CaAgTeCl [R-3m] | HSEsol | calculated minimum vertical band gap 2.488 eV
delafossite PdCoO2 [R-3m], +0.75% uniaxial strain along [1-100] | DFT-r2SCAN | lattice constant a 2.840 Å | unit cell dimension c 17.73 Å | crystal density 7.979 g/cm3 | mean nearest-neighbor separation 1.919 Å | minimum first-shell distance around Pd 1.999 Å | maximum distance from Pd to its first-shell neighbors 1.999 Å [experiment: unstrained PdCoO2 (3R delafossite, R-3m): a = 2.83, c = 17.73 Å (300 K)]
In<sub>3</sub>GaN<sub>2</sub>As<sub>2</sub> [Cm], +1% biaxial strain in (010), no Poisson relaxation | PET-MAD-S 1.6+D3(BJ) (machine-learned potential) (remark: without LO-TO splitting) | highest optical phonon frequency at Γ 522 1/cm
La2CuAu [Amm2], on the lattice of La2PtAu | BEEF-vdW | DOS near E<sub>F</sub> (about ±0.2 eV) 1.029 states/eV per atom | ⟨v<sub>F</sub>⟩ 2.818 10⁵ m/s
ordered Mg<sub>0.25</sub>Cd<sub>0.75</sub>Te [Amm2] | LC-ωPBE | calculated E<sub>gap</sub> 6.56 eV
Ba<sub>4</sub>SiGeS<sub>4</sub>Se<sub>4</sub> [Pm], under uniaxial strain of -0.75% in the [010] direction | DFT-PBEsol (remark: without LO-TO splitting) | highest optical phonon frequency at Γ 514 1/cm
Li<sub>2</sub>BaTiO<sub>4</sub> [I-42m], under uniaxial strain of -0.75% in the [001] direction | DFT-r2SCAN | volume per atom 13.2 Å3/atom
InBiCl6 [P312] | MN12-SX | calculated minimum vertical band gap 4.021 eV
Mn<sub>6</sub>InGaC<sub>2</sub> [Fm-3m], under uniaxial strain of +2% in the [001] direction | DFT-r2SCAN | magnetic moment per atom 1.98 μB/atom
BaCaZnTe<sub>3</sub> [Cmcm] | DFT-PBEsol | average electron effective mass 0.35 m0
TiTaCSe<sub>2</sub> [P3m1] | HSE06+D3(BJ) | B<sub>0</sub> 94 GPa
TiRhCo<sub>2</sub> [I4/mmm], at a pressure of 4.5 GPa | DFT-HSE06 | calculated E<sub>gap</sub> 0.00 eV